First-principles data

Nb₂Se₅ (I4/mmm) | MACE-MPA-0 (machine-learned potential) | lowest optical phonon at the zone centre (negative if imaginary): -48.72 cm⁻¹
FePtSe₂ (P-3m1) | MACE-MPA-0 (machine-learned potential) | lowest optical phonon at the zone centre (negative if imaginary): -43.37 cm⁻¹
NaNO₂ (sodium nitrite) (Imm2), uniaxially strained by +1.6% along [001] | GGA-PBEsol | lowest optical phonon at the zone centre (negative if imaginary): 128.4 cm⁻¹ | mean electronic relative permittivity: 2.272 | long-wavelength refractive index (mean over directions): 1.507 [measured: unstrained NaNO2 (Imm2): refractive index 1.4125 (single crystal, along c, minimum deviation)]
TaNb₂C₃ (Immm), -2% biaxial strain parallel to (001) | r²SCAN | lowest optical phonon at the zone centre (negative if imaginary): 130.0 cm⁻¹
AgCoO₂ (silver cobalt oxide) (R-3m), [0001]–[11-20] shear strain: +4.5% | PET-OMat-S+D3(BJ) (machine-learned potential) | lowest optical phonon at the zone centre (negative if imaginary): 98.27 cm⁻¹
InSbSe3 (R3m), -1.5% biaxial strain in the (0001) plane | rVV10 | lowest optical phonon at the zone centre (negative if imaginary): 42.51 cm⁻¹
Gd2YO2 (I4/mmm) | MACE-MPA-0 (machine-learned potential) | lowest optical phonon at the zone centre (negative if imaginary): 60.74 cm⁻¹
InBNP (P-6m2) | r2SCAN+rVV10 | lowest optical phonon at the zone centre (negative if imaginary): -113.4 cm⁻¹
CaMg₂Bi₂ (P-3m1), ε = +1% along [1-100], all other strain components zero | PET-OMat-S (machine-learned potential) | lowest optical phonon at the zone centre (negative if imaginary): 51.58 cm⁻¹
rutile iridium oxide, ε = +2% along [001], all other strain components zero | PET-OMAD-S (machine-learned potential) | lowest optical phonon at the zone centre (negative if imaginary): 175.1 cm⁻¹
PtPdSi (F-43m) | PW91 | lowest optical phonon at the zone centre (negative if imaginary): 167.4 cm⁻¹
HfSTe, two-dimensional (2D) nanosheet | GGA-PBEsol | lowest optical phonon at the zone centre (negative if imaginary): 90.81 cm⁻¹
wurtzite ZnO (P63mc), -0.5% uniaxial strain along [0001] | GGA-PBE | lowest optical phonon at the zone centre (negative if imaginary): 92.02 cm⁻¹
CaMg₂Sb₂ (P-3m1), uniaxially strained by +0.5% along [11-20] | GGA-PBE | lowest optical phonon at the zone centre (negative if imaginary): 74.56 cm⁻¹ | mean electronic relative permittivity: 10.69 | long-wavelength refractive index (mean over directions): 3.269
HfGe₂SiO₈ (C2) | PET-OMat-S (machine-learned potential) | lowest optical phonon at the zone centre (negative if imaginary): 50.44 cm⁻¹
In₂PSb (P3m1), uniaxially strained by +1.5% along [0001] | GGA-PBE | lowest optical phonon at the zone centre (negative if imaginary): 38.96 cm⁻¹